Calculated properties

ZrGeO₄ (space group I4₁md, no. 109) by GGA-PBEsol (remark: without LO-TO splitting) => top zone-centre optical mode 808 cm^-1 [observed: ZrGeO4 (I41/a): highest zone-centre phonon = 802 cm⁻¹ (powder, Raman spectroscopy)]
Pd₂Hf (space group Fmmm, no. 69) by r²SCAN => density of states within about 0.4 eV of the Fermi energy 0.511 states/eV per atom
GaZnY (space group P6₃mc, no. 186), at 4 GPa by MS1 => average volume per atom 19.1 Å3/atom
Pt₃W₂MoNb₆ (space group Immm, no. 71) by PET-OMat-S (machine-learned potential) (remark: doubtful: the cells may differ in a second way, such as a distortion that only some of them made, so their differences needn't come from the stated change) => highest zone-center phonon frequency of the computed cell 210.0 cm^-1
ZnMgO₂ (space group Cmmm, no. 65), +1.5% biaxial strain in the (001) plane by r²SCAN => theoretical Eg 2.49 eV [observed: Mg0.5Zn0.5O (alloy): band gap = 4.5 eV (film, metastable solid solution)]
Ag₂P₂O₇ (space group C2/m, no. 12) by HSE => θD from elastic constants 365.3 K
In₂Pd (space group I4/mcm, no. 140) by SevenNet-l3i5 (machine-learned potential) => average volume per atom 21.0 Å3/atom
ZrAg5 (space group P4/mmm) by HSE => theoretical Eg 0.00 eV
Mn₂TiS₆ (space group P3̄m1, no. 164) by rVV10 => lowest zone-center optical phonon frequency (negative if imaginary) 31.21 cm^-1
Pb₂Hg₃Se₅ (space group R3m, no. 160) by r²SCAN => density 7.072 g/cm³, mean nearest-neighbour distance 2.742 Å, cell parameter a 4.386 Å, length of lattice vector c 59.65 Å, mean Pb-site bond distance (CN = 4) 2.970 Å
CuMoNb (space group P4/nmm, no. 129) by GGA-PBEsol => average volume per atom 14.9 Å3/atom
Cu₂MgCa₃ (space group P4/mmm, no. 123) by r²SCAN => average volume per atom 25.1 Å3/atom